Simulation summary

cubic dirubidium sulfide by DFT-HSE06 => formation enthalpy -1.09 eV per atom; vs expt.: formation enthalpy = -362 kJ/mol (298 K, thermochemical tables)
Cs3Rb3Au2(N3)4 (P2/m) by r2SCAN+rVV10 => formation enthalpy -0.23 eV per atom
Cs6HgBiF2 (Fm-3m) by DFT-r2SCAN => formation enthalpy -1.35 eV per atom
Mg3TeS2 (P42/mnm) by DFT-r2SCAN => formation enthalpy -1.40 eV per atom
Na2AcAuO2 (P-3m1) by DFT-r2SCAN => formation enthalpy -1.84 eV per atom
magnesium fluorotitanate (Fm-3m) by DFT-PBE => formation enthalpy -3.49 eV per atom
Sr3Lu8CdO16 (Pm) by DFT-HSE06 => formation enthalpy -3.27 eV per atom
mercuric molybdate (C2/c) by r2SCANh => formation enthalpy -1.55 eV per atom
NbMoO2F4 (I4/m) by r2SCAN+U => formation enthalpy -2.86 eV per atom
LiCu3HfSe4 (P-43m) by DFT-r2SCAN => formation enthalpy -0.82 eV per atom
caesium chlorochromate (R3m), NSP calculation by r2SCAN+U => formation enthalpy -1.75 eV per atom
TaCoSi (Pnma) by DFT-r2SCAN => formation enthalpy -0.68 eV per atom
Ag2CoF5 (C2/c) by DFT-PBEsol => formation enthalpy -1.35 eV per atom
Zr2MnH6 (I4/mmm) by DFT-r2SCAN => formation enthalpy -0.44 eV per atom
CsCdAlTe3 (P2221) by DFT-r2SCAN => formation enthalpy -0.81 eV per atom
Cs3KZnSe3 (P31c) by r2SCAN+rVV10 => formation enthalpy -1.24 eV per atom
Fe2NiIr (P4/mmm) by DFT-r2SCAN => formation enthalpy -0.10 eV per atom
Tl3CoF6 (R-3m) by r2SCAN+U => formation enthalpy -2.05 eV per atom
TiCoH4 (P4/mmm) by DFT-r2SCAN => formation enthalpy -0.17 eV per atom
Rb3Mo2I9 (R3m) by r2SCAN+rVV10 => formation enthalpy -0.94 eV per atom
Rb2PdSb2 (Cmcm), NSP calculation by r2SCAN+rVV10 => formation enthalpy -0.44 eV per atom
NiCl2 (Fd-3m) by r2SCAN+U => formation enthalpy -1.04 eV per atom; vs expt.: NiCl2 (R-3m): formation enthalpy = -305.33 kJ/mol (298.15 K)
CsFeSiO4 (P63) by r2SCAN+U => formation enthalpy -2.44 eV per atom
Hf4ZrTe2S8 (P3m1) by DFT-r2SCAN => formation enthalpy -1.63 eV per atom